First-principles data

With GFN1-xTB (tight binding), we obtain for Ga<sub>3</sub>Al<sub>2</sub>P<sub>4</sub>Sb in R3m a volume of 23.1 Å³/atom.
With r²SCAN, we obtain for Rb3NbSeTe3 in R3m a volume of 42.2 Å³/atom.
With EAM (force field), we obtain for Co<sub>4</sub>Ni in Immm (-1% (100) biaxial strain) a volume of 11.5 Å³/atom.
Calculations on BaPbScNbO<sub>6</sub> in R3 with PBEsol yield a volume of 13.6 Å³/atom.
With r²SCAN, we obtain for AlGaO<sub>3</sub> in C2/c a volume of 9.8 Å³/atom.
With PBEsol, we obtain for ZrO2 in Pca21 a volume of 11.2 Å³/atom. As measured, it has a volume of 11.28 Å³/atom (diffraction).
With PET-MAD-S 1.6 (machine-learned potential), we obtain for Mo2GaC MAX phase in P63/mmc (-1.6% uniaxial strain along [0001]) a volume of 13.2 Å³/atom.
Calculations on Hf4TiSe5Te5 in P3m1 with rev-vdW-DF2 yield a volume of 26.7 Å³/atom.
Calculations on Pt4Te3Se5 in Pm with SevenNet-l3i5 (machine-learned potential) yield a volume of 23.4 Å³/atom.
Calculations on Ta<sub>4</sub>W<sub>3</sub>Ru in Fmmm with PBEsol yield a volume of 16.3 Å³/atom.
With PET-OMat-S+D3(BJ) (machine-learned potential), we obtain for C<sub>6</sub>H<sub>16</sub>CoN<sub>10</sub>O<sub>8</sub> in P-1 (+2.4% (001) biaxial strain) a volume of 9.0 Å³/atom. In experiments on unstrained C6H16CoN10O8 (P-1), the volume is 8.76 Å³/atom (193 K, diffraction).
With r²SCAN, we obtain for CuRh<sub>5</sub>Al<sub>9</sub> in R3 (P = 9 GPa) a volume of 14.4 Å³/atom.
Calculations on TeAsBr in C2/m with rev-vdW-DF2 yield a volume of 28.5 Å³/atom.
Calculations on Ru3Ni3GeSi5 in P4mm with HSEsol yield a volume of 12.1 Å³/atom.
Calculations on VRh in P4/mmm (+1% [100] uniaxial strain) with PET-OMat-S (machine-learned potential) yield a volume of 13.8 Å³/atom. In experiments on unstrained VRh (P4/mmm), the volume is 13.58 Å³/atom (diffraction).
With PBEsol, we obtain for Pb3O4 in Pbam (at 3 GPa) a volume of 15.7 Å³/atom. When Pb3O4 (P42/mbc) at ambient pressure is measured, the volume is 18.20 Å³/atom (293 K, diffraction).
With PET-MAD-S 1.6+D3(BJ) (machine-learned potential), we obtain for C<sub>8</sub>H<sub>7</sub>ClO<sub>2</sub>Ru in P-1 (+2% (001) biaxial strain) a volume of 11.8 Å³/atom.
With PBEsol, we obtain for Hf<sub>4</sub>Si<sub>2</sub>CN in P-3m1 a volume of 14.8 Å³/atom.
With PET-OMAD-S (machine-learned potential), we obtain for Ag<sub>3</sub>Rh<sub>3</sub>Ir<sub>6</sub>Al<sub>4</sub> in Cm (P = 8 GPa) a volume of 13.9 Å³/atom.
With rev-vdW-DF2, we obtain for NbMo<sub>2</sub>PtSe<sub>8</sub> in P2/m a volume of 21.1 Å³/atom.
With LDA, we obtain for In<sub>6</sub>NPAs<sub>4</sub> in Pm a volume of 24.7 Å³/atom.
With r²SCAN, we obtain for cubic antiperovskite Ca<sub>3</sub>GeO (P = 1 GPa) a volume of 20.7 Å³/atom. Experiment gives Ca3GeO (Pm-3m) at ambient pressure a volume of 21.14 Å³/atom (diffraction).
With HSE06+D3, we obtain for WSSe in P3m1 a volume of 19.1 Å³/atom.
With r²SCAN, we obtain for Lu3PtAu2 in P4/mmm a volume of 20.9 Å³/atom.
Calculations on BaAg<sub>2</sub>AlS<sub>4</sub> in I-42m with r²SCAN yield a volume of 22.9 Å³/atom.
Calculations on Ga3N2As in R3 (at 4.5 GPa) with PBEsol yield a volume of 14.1 Å³/atom.
With CHGNet 0.3.0+D3(BJ) (machine-learned potential), we obtain for aluminum telluride (Al<sub>2</sub>Te<sub>3</sub>) in I4<sub>1</sub>md (+3.6% [110] uniaxial strain) a volume of 31.9 Å³/atom.
With MACE-MPA-0 (machine-learned potential), we obtain for calcium pyroantimonate (Ca<sub>2</sub>Sb<sub>2</sub>O<sub>7</sub>) in P2<sub>1</sub> a volume of 13.3 Å³/atom. In the lab, Ca2Sb2O7 (Fd-3m) shows a volume of 12.27 Å³/atom (diffraction).
Calculations on thortveitite-type scandium pyrogermanate (P = 12 GPa) with PBEsol yield a volume of 11.5 Å³/atom.
With rev-vdW-DF2, we obtain for Ge<sub>2</sub>MnTe<sub>4</sub> in R-3m (+1% (0001) biaxial strain) a volume of 27.3 Å³/atom.
With mBEEF, we obtain for Na<sub>2</sub>SrO<sub>2</sub> in P-3m1 (remark: doubtful: the cell isn't fully relaxed) a volume of 15.1 Å³/atom.
Calculations on VSn<sub>2</sub>S<sub>2</sub>Te<sub>2</sub>Se<sub>2</sub> in C2/m with rev-vdW-DF2 yield a volume of 25.2 Å³/atom.